When O7 Sc1 Ta1 Y2 (Cmmm, orthorhombic) is calculated with MACE-MPA-0 (machine-learned potential), the G_VRH is 77.34 GPa and the Hill-averaged Young's modulus is 198.4 GPa.

When a nanosheet of S1 Se1 Ti1 is calculated with GGA-PBEsol, the N(E) within ~0.2 eV of EF is 0.269 states/eV per atom and the average two-dimensional elastic modulus E2D is 65.23 N/m.

We ran GGA-PBEsol on ordered Ti₀.₅Hf₀.₅O₂ (Cmmm, orthorhombic) ((001) plane strained biaxially by +1.6%) and found that its atomic volume is 11.6 Å³ per atom.

We ran MACE-MPA-0 (machine-learned potential) on ZrWSi4 (P2) and found that its G_VRH is 117.1 GPa, its Hill-averaged Young's modulus is 293.2 GPa, its Poisson's ratio (Hill) is 0.252, its polycrystalline longitudinal elastic wave velocity vl is 6.992 km s⁻¹, its polycrystalline transverse sound velocity is 4.027 km s⁻¹ and its θD from elastic constants is 541.7 K.

We ran r²SCAN on HfZrMo2Si2 (Pmc21) (+0.8% biaxial strain in the (001) plane) and found that its computed band gap is 0.00 eV.

We ran GGA-PBE on Mg1 Nb2 O9 Sr3 (P3̄m1, trigonal) (+0.5% uniaxial deformation along [112̄0]) (remark: doubtful) and found that its reciprocal of the direction-averaged inverse hole effective mass is 1.283 m_e.

When Cd1 Pb4 Se3 Te2 (Cm, monoclinic) is calculated with r²SCAN, the reciprocal of the direction-averaged inverse hole effective mass is 0.284 m_e.

We ran GGA-PBE on Ruddlesden-Popper Sr₂MnO₄ (+3.38% [100]/[001] shear strain) (remark: doubtful) and found that its reciprocal of the direction-averaged inverse hole effective mass is 1.860 m_e.

When a nanosheet of ordered In₀.₅Ga₀.₅S (with the lattice vectors of InGaSe₂) is calculated with PBE+SOC (remark: doubtful), the electron affinity is 4.79 eV.

When C15 LuAl₂ is calculated with GGA-PBEsol, the heat of formation is -0.50 eV/atom.

When Co1 Pt1 Si2 (P2₁, monoclinic) is calculated with MS2, the computed band gap is 0.00 eV.

We ran GFN1-xTB (tight binding) on W2SSe3 (P-6m2) (-3% uniaxial strain along [11-20], other dimensions held) and found that its elastic strain energy is 10.68 meV/atom and its uniaxial tensile stress (negative in compression) is -6.518 GPa.

When TiMoN2 (P4/mmm) (on the lattice of TiNbN2) is calculated with GGA-PBE, the N(E) within ~0.2 eV of EF is 0.677 states/eV per atom.

Measurements on VN (Fm-3m) at ambient pressure find a volume of 8.77 Å³/atom (diffraction). We ran GFN1-xTB (tight binding) on VN (P63/mmc) (at 9 GPa) and found that its atomic volume is 7.2 Å³ per atom.

We ran r²SCAN on SnSi5 (C2/m) (remark: doubtful: it includes the strain energy of another functional's geometry) and found that its heat of formation is 0.08 eV/atom.

When S1 Se1 Zr1 (P3m1, trigonal) is calculated with GW (G0W0 from PBE), the computed direct band gap is 2.029 eV.

When Ca1 N2 Zn2 (P3̄m1, trigonal) (with the lattice vectors of SrZn₂N₂) is calculated with GGA-PBE (remark: doubtful: the gap is so narrow that the bands may be inverted), the reciprocal of the direction-averaged inverse hole effective mass is 0.118 m_e.

When Ge2 Pt6 Si1 (P6̄, hexagonal) is calculated with PET-OMat-S (machine-learned potential), the atomic volume is 15.6 Å³ per atom.

When Cu5 Mg1 S3 Se3 (P3m1, trigonal) is calculated with PET-MAD-S 1.6 (machine-learned potential) (remark: without LO-TO splitting), the highest optical phonon frequency at Γ is 379 cm-1.

We ran GGA-PBE on Hf1 O4 Si1 (R3̄m, rhombohedral) ((0001) in-plane biaxial strain of +1.5%, no out-of-plane cell relaxation) (remark: doubtful) and found that its reciprocal of the direction-averaged inverse hole effective mass is 1.924 m_e.

When ScAlN2 (P4/mmm) is calculated with GGA-PBEsol (remark: without LO-TO splitting), the highest optical phonon frequency at Γ is 631 cm-1.

We ran PBE+rVV10L on Co1 Fe1 Pt1 (Imm2, orthorhombic) (remark: doubtful: it includes the strain energy of another functional's geometry) and found that its heat of formation is -0.08 eV/atom.

When Al1 Bi1 Ga1 N1 (Pmm2, orthorhombic) is calculated with PET-MAD-S 1.6 (machine-learned potential), the atomic volume is 19.4 Å³ per atom.

We ran GGA-PBEsol on ordered In₀.₅Ga₀.₅AlSe₃ (R3, rhombohedral) (+1.12% [0001]/[11̄00] shear strain) (remark: doubtful: the gap is so narrow that the bands may be inverted) and found that its reciprocal of the direction-averaged inverse hole effective mass is 0.480 m_e.

We ran GGA-PBEsol on cubic K₃Sb (remark: without LO-TO splitting) and found that its highest optical phonon frequency at Γ is 117 cm-1.

We ran PET-OMAD-S (machine-learned potential) on YZn (R-3m) and found that its G_VRH is 14.80 GPa, its Hill-averaged Young's modulus is 40.45 GPa, its total energy with respect to the CsCl structure type is 276.5 meV/atom, its Poisson's ratio (Hill) is 0.366, its polycrystalline longitudinal elastic wave velocity vl is 3.631 km s⁻¹ and its polycrystalline transverse sound velocity is 1.667 km s⁻¹.

We ran LDA on Na3As-type Na₃Sb and found that its bulk modulus B0 is 23 GPa.

As measured, SrHfO3 (Pnma) has a formation enthalpy of -3.6969 eV/atom (298 K). When cubic SrHfO₃ is calculated with LDA (remark: doubtful: it includes the strain energy of another functional's geometry), the heat of formation is -3.77 eV/atom.

When C7 Mo2 Si5 (R3m, rhombohedral) is calculated with PET-OMAD-S (machine-learned potential), the lowest zone-centre optic mode frequency (negative when imaginary) is 62.82 cm-1.

Experiment gives unstrained SnS (orthorhombic, Pnma) a hole mass of 0.95 m_e (density-of-states). When alpha-SnS (Pnma, orthorhombic) (-0.5% uniaxial deformation along [001]) is calculated with rev-vdW-DF2, the reciprocal of the direction-averaged inverse hole effective mass is 0.277 m_e, the elastic strain energy is 0.058 meV/atom and the uniaxial tensile stress (negative in compression) is -0.106 GPa.

Measurements on unstrained TaFeSb (F-43m) find a band gap of 0.53 eV (room-temperature FTIR reflectance). When half-Heusler TaFeSb (F4̄3m, cubic) ((001) in-plane biaxial strain of +1%, no out-of-plane cell relaxation) is calculated with GLLB-SC, the computed band gap is 1.65 eV.

When Cd1 Pb1 S1 Se1 (R3m, rhombohedral) is calculated with LAK (remark: doubtful), the electron effective mass is 0.27 m_e.